Simulation summary

Y2ScAlN4 [R-3m], +0.5% biaxial strain in the (10-10) plane
functional: PBE
lattice constant c: 31.93 Å
density: 5.106 g/cm³
mean distance to the nearest neighbour: 2.270 Å
shortest distance from Al to its first shell of neighbours: 2.181 Å
longest distance from Al to its first shell of neighbours: 2.217 Å
strain normal to the (10-10) plane: -0.362 %

ordered Sc0.5In0.5N [R-3m], +0.75% biaxial strain in the (0001) plane
functional: PET-OMat-S+D3(BJ) (machine-learned potential)
energy relative to the unstrained cell: 1.634 meV/atom
mean in-plane stress, positive in tension: 2.924 GPa

Ta3Si5 [P4/mmm]
functional: MS2
density of states within about 0.2 eV of the Fermi level: 0.763 states/eV per atom

MgCdGe2O6 [R3]
functional: r2SCAN
calculated smallest direct gap: 2.996 eV

CsKAgLaCl6 [F-43m]
functional: PBE
volume: 33.5 Å³/atom

β1-NiZn, +3% uniaxial strain along [100], other dimensions held
functional: PBEsol
mean distance to the nearest neighbour: 2.505 Å
shortest distance from Ni to its first shell of neighbours: 2.505 Å
longest distance from Ni to its first shell of neighbours: 2.749 Å

calcite lutetium borate [R-3c]
functional: MS2
hole mass (harmonic mean over directions): 1.290 m_e

cubic zinc hexafluorozirconate
functional: MACE-MPA-0 (machine-learned potential)
bulk modulus: 78 GPa

AlBNAs [P3m1]
functional: LAK
density of states within about 0.4 eV of the Fermi level: 0.227 states/eV per atom

gamma-TiCu [P4/nmm], at 6 GPa
functional: EAM (force field)
volume: 14.1 Å³/atom
experimental value: TiCu (P4/nmm) at ambient pressure: volume = 14.22 Å³/atom (diffraction)

Ag2O3 (silver(III) oxide) [Pn-3m]
functional: PBE
density of states within about 0.2 eV of the Fermi level: 0.752 states/eV per atom

ordered PbTe0.75Se0.25 [Pm-3m], +2% uniaxial strain along [110], other dimensions held
functional: PBEsol
mean distance to the nearest neighbour: 3.175 Å
shortest distance from Se to its first shell of neighbours: 3.175 Å
longest distance from Se to its first shell of neighbours: 3.207 Å